Calculated properties

NaCl-type CaTe
functional: HSE
volume: 32.5 Å³/atom
experiment: volume = 31.93 Å³/atom (diffraction)

ZnNiTe (F-43m)
functional: r2SCAN+rVV10
density: 8.03 g cm⁻³
decomposition energy (negative if stable): 156 meV per atom
atomization energy per atom: 3.23 eV atom⁻¹
DOS at the Fermi level: 0.26 per eV per atom

tetragonal Cu$_{2}$YbGe$_{2}$ (I4/mmm, no. 139)
functional: r²SCAN
net magnetic moment μ: 0.00 μB/atom

CsScC2O6 (R-3m)
functional: HSE
calculated direct band gap: 5.07 eV
density: 3.33 g cm⁻³
decomposition energy (negative if stable): -124 meV per atom

monoclinic In$_{2}$BeI$_{4}$ (P2$_{1}$, no. 4)
functional: r2SCAN+rVV10
calculated direct band gap: 2.65 eV

tetragonal AuLaSb$_{2}$ (P4/nmm, no. 129)
functional: r²SCAN
formation enthalpy: -0.87 eV atom⁻¹

cubic RhMgCaH$_{6}$ (F$\bar{4}$3m, no. 216)
functional: r²SCAN
formation enthalpy: -0.44 eV atom⁻¹

rhombohedral ThYC$_{2}$ (R$\bar{3}$m, no. 166)
functional: r²SCAN
volume: 17.9 Å³/atom

Th2GeN6Te (R-3)
functional: r²SCAN
density: 10.03 g cm⁻³
atomization energy per atom: 5.23 eV atom⁻¹

Ag2CdI4 (I-42m)
functional: r2SCAN+rVV10
density: 5.41 g cm⁻³
decomposition energy (negative if stable): 21 meV per atom
atomization energy per atom: 2.36 eV atom⁻¹

Sr(PF6)Cl (P4/nmm)
functional: r²SCAN
electronic part of the relative permittivity at the r²SCAN level: 2.20

monoclinic BiCsO$_{2}$ (C2/c, no. 15)
functional: HSE
calculated E$_{gap}$: 3.42 eV

trigonal Na$_{2}$Al$_{2}$O$_{7}$B$_{2}$ (P312, no. 149)
functional: r²SCAN
formation enthalpy: -2.77 eV atom⁻¹

PtSi3P2 (P1)
functional: r2SCAN+rVV10
formation enthalpy: -0.46 eV atom⁻¹

glaserite-type V$_{2}$LuK$_{3}$O$_{8}$
functional: r2SCAN, of the electrons alone, at long wavelengths
refractive index n: 1.796
birefringence: 0.016

cubic Hg$_{2}$CaNa (Fm$\bar{3}$m, no. 225)
functional: r²SCAN
volume: 25.5 Å³/atom